Calculated properties

Sr2Nb3O8 (No. 12)
functional: MACE-MPA-0 (machine-learned potential)
bulk modulus: 104 GPa

Nb2MoS4Se2 (No. 187)
functional: rev-vdW-DF2
density of states within about 0.2 eV of the Fermi level: 0.674 states/eV per atom

Hf2PdN (Cmcm), +2% uniaxial strain along [100]
functional: HSE
volume: 15 Å³ per atom

SrMgAg2In2 (P-3m1)
functional: HSE12s
remark: without LO-TO splitting
highest zone-center phonon frequency: 177 cm⁻¹

Mg2Hg2S3Te (No. 160)
functional: r²SCAN
density: 5.198 g/cm³
mean distance to the nearest neighbour: 2.546 Å
lattice constant a: 4.238 Å
lattice constant c: 41.50 Å
mean distance from the Mg site to its first shell of neighbours: 2.592 Å

WCo2Zn (No. 123), (001) biaxial strain, ε = -1.6%
functional: GGA-PBEsol
volume: 12 Å³ per atom

GdAu2ZnAl (No. 67)
functional: PBE+U
largest spin moment on one atom: 6.960 μB

MgCoO2 (P4/mmm)
functional: PBEsol+DMFT
remark: not the ground state
largest lasting moment of a d shell in the paramagnet: 2.862 μB
largest instantaneous moment of a d shell: 2.884 μB

Cu2SO3 (No. 14), (010) biaxial strain, ε = +1.6%
functional: r²SCAN-L
remark: doubtful
hole mass (harmonic mean over directions): 4.542 m_e

Mg2CdSn3O6 (No. 8)
functional: MACE-MPA-0+D3(BJ) (machine-learned potential)
formation energy: -1.8 eV per atom

HfSTe (R-3m), at 6 GPa
functional: rev-vdW-DF2
computed band gap: 0.0 eV

MgAs2 (Cmce)
functional: r²SCAN
bulk modulus: 57 GPa

GeSb2Se4 (No. 119)
functional: MACE-MPA-0 (machine-learned potential)
remark: without LO-TO splitting
highest zone-center phonon frequency: 142 cm⁻¹

SiSSe (No. 14), under uniaxial strain of +1% in the [001] direction
functional: HSE06+D3
computed band gap: 3.9 eV

PbSi4C4Sn (No. 8)
functional: GGA-PBEsol
lattice constant a: 11.28 Å
lattice constant b: 3.241 Å
lattice constant c: 8.367 Å
density: 5.933 g/cm³
mean distance to the nearest neighbour: 2.008 Å
β of the conventional cell: 117.1 °

Ag2HfSO6 (No. 225)
functional: HSE
computed band gap: 3.8 eV

Pb6STe5 (C2/m), +2% biaxial strain in the (010) plane
functional: HSE
computed smallest direct gap: 1.170 eV

C2HgN2Se2 (No. 14), under uniaxial strain of -1% in the [010] direction
functional: rVV10
mean electron effective mass: 0.97 electron masses

Sr2BiI (No. 166)
functional: MACE-MPA-0 (machine-learned potential)
formation energy: -1.3 eV per atom

C24H12Cl4N4O2S8 (No. 2), at 1 GPa
functional: optB88-vdW
density of states within about 0.4 eV of the Fermi level: 0.075 states/eV per atom

InN (P42/mnm), -1.5% biaxial strain in the (001) plane, other dimensions held
functional: r²SCAN
energy relative to the unstrained cell: 6.682 meV/atom
mean in-plane stress, positive in tension: -4.157 GPa

LiLuF4 (No. 13)
functional: HSE06@PBE
computed band gap: 10.1 eV
expt.: LiLuF4 (scheelite, I41/a): band gap = 10.4 eV (single crystal)

orthorhombic PbCl2, applied [010]–[100] shear of +2.25%
functional: GW (G₀W₀@HSE06)
computed band gap: 5.7 eV
expt.: PbCl2 (Pnma): band gap = 4.86 eV (probably a direct gap, at an unstated temperature, from optical spectra, on microcrystals embedded in NaCl)

TiMnCo4Sn2 (No. 129)
functional: SevenNet-0 (machine-learned potential)
formation energy: -0.2 eV per atom